{"formula": "cubic ordered Sn₀.₅Si₀.₅", "sg": "F4̄3m, cubic", "xc": "r2SCAN+rVV10", "magnetic moment per atom [μ_B/atom]": 0.00}
{"formula": "LaMoBO6", "sg": "P21", "xc": "Boltzmann equation in r2SCAN", "ratio of coherence conductivity κc to total lattice thermal conductivity κL at 300 K (BTE with the r2SCAN functional) [%]": 30.41, "mean ratio of phonon line width to phonon frequency at 300 K (DFT-BTE, r2SCAN) [%]": 3.59}
{"formula": "MgBe4S5", "sg": "I-4", "case": "temperature: 300", "xc": "r2SCAN+rVV10", "r2SCAN BTE lattice thermal conductivity along c at 300 K [W/m·K]": 33.86}
{"formula": "Pb2TeS", "sg": "Pmn21", "xc": "DFT-r2SCAN", "B0 [GPa]": 38}
{"formula": "Ge2SiAs", "sg": "R-3", "xc": "DFT-HSE06", "theoretical E_gap [eV]": 0.94}
{"formula": "monoclinic Hf₅N₅Ti", "sg": "C2/m, monoclinic", "xc": "DFT-r2SCAN", "crystal density [g/cm3]": 12.45, "E_compound − E_competing phases [meV atom⁻¹]": 71, "cohesive energy of the solid [eV atom⁻¹]": 7.22, "N(EF) [per eV per atom]": 0.34}
{"formula": "rhombohedral Cu₃In₆SiTe₁₃Tl", "sg": "R3, rhombohedral", "case": "(21̄1̄3)-oriented surface", "xc": "r2SCAN+rVV10", "remark": "may be polar", "surface energy σ [J/m2]": 0.48}
{"formula": "tetragonal H₂LiPd", "sg": "P4/mmm, tetragonal", "xc": "DFT-PBEsol", "B0 [GPa]": 119}
{"formula": "tetragonal P₄SnZn₄", "sg": "P4̄m2, tetragonal", "xc": "DFT-r2SCAN", "formation energy per atom [eV atom⁻¹]": -0.24}
{"formula": "triclinic As₃HgPSi₂Zn", "sg": "P1, triclinic", "case": "start: r²SCAN", "xc": "GW (G₀W₀@r2SCAN)", "theoretical E_gap [eV]": 1.83}
{"formula": "Sr3PbTe4", "sg": "R-3m", "case": "temperature: 600, bands: hse06, doping: 21", "xc": "Boltzmann transport with scattering in proportion to the density of states (r2SCAN's bands fitted to HSE06's, without spin-orbit coupling)", "Seebeck coefficient α with DOS-proportional scattering at an n-type doping level of 10²¹ cm⁻³ and 600 K [uV/K]": -18, "Seebeck coefficient at 600 K and a hole concentration of 10²¹ cm⁻³ with a scattering rate proportional to the density of states [uV/K]": 29}
{"formula": "tetragonal CoSiTa₄", "sg": "P4/mcc, tetragonal", "xc": "DFT-r2SCAN", "B0 [GPa]": 228}
{"formula": "rhombohedral B₂HfMgO₆", "sg": "R3̄, rhombohedral", "xc": "r2SCAN, at 300 K with vibrations", "vibrationally corrected r²SCAN volume at 300 K [Å³/atom]": 9.91}
{"formula": "tetragonal ordered CdTe₀.₅S₀.₅", "sg": "P4̄m2, tetragonal", "case": "carriers: both", "xc": "HSE06 with spin-orbit coupling where it matters, over all directions", "electron effective mass m* [m₀]": 0.13}
{"formula": "cubic BaPdS", "sg": "P2₁3, cubic", "xc": "DFT-PBEsol", "B0 [GPa]": 63}
{"formula": "cubic Cr₂Ga₃La₃O₁₂", "sg": "Ia3̄d, cubic", "xc": "DFT-r2SCAN", "theoretical E_gap [eV]": 2.76}
{"formula": "rhombohedral AlCo₃Cu₄O₈", "sg": "R3̄m, rhombohedral", "case": "gap: HSE06, wavelength: 248, period: 100, width: 28, height: 150", "xc": "r2SCAN+U with the gap of HSE06, with independent particles", "real part of the film's complex refractive index at 248 nm": 2.78, "extinction coefficient κ of the film at a wavelength of 248 nm": 1.62}
{"formula": "hexagonal C₂MoNTi₂", "sg": "P6₃/mmc, hexagonal", "xc": "PBEsol with the coupling to phonons", "Sommerfeld coefficient [mJ/(mol K²)]": 12.78}
{"formula": "tetragonal PSi", "sg": "P4₂/m, tetragonal", "xc": "DFT-r2SCAN", "mean atomic volume [Å³/atom]": 21.1, "measured": "PSi (Cmc21): volume 20.64 Å³/atom (293 K, diffraction)"}
{"formula": "Ga2SnTe", "sg": "I-42d", "xc": "r2SCAN+rVV10", "mean atomic volume [Å³/atom]": 29.5}
{"formula": "tetragonal AlCu₈Ni₂", "sg": "I4/mmm, tetragonal", "case": "spin-orbit: if heavy", "xc": "phonons alone in r2SCAN, at 300 K", "phonon-limited electrical resistivity at 300 K [μΩ-cm]": 2.75, "electronic mean free path ℓ at T = 300 K from r²SCAN, with any spin–orbit coupling correction included [nm]": 32.1}
{"formula": "orthorhombic Ag₂Eu₃In₉", "sg": "Immm, orthorhombic", "xc": "DFT-r2SCAN", "crystal density [g/cm3]": 7.93, "E_compound − E_competing phases [meV atom⁻¹]": -2, "cohesive energy of the solid [eV atom⁻¹]": 2.87, "N(EF) [per eV per atom]": 0.29}
{"formula": "monoclinic Ga₂In₆S₇Se", "sg": "Pm, monoclinic", "xc": "r2SCAN+rVV10", "B0 [GPa]": 33}
{"formula": "MgCd4O5", "sg": "C2/m", "case": "element: Mg", "xc": "harmonic phonons in HSE06 (as a correction to r2SCAN's)", "one-dimensional root-mean-square displacement of magnesium at 0 K (HSE06) [Å]": 0.0544, "one-dimensional root-mean-square displacement of magnesium at 298 K (HSE06) [Å]": 0.084}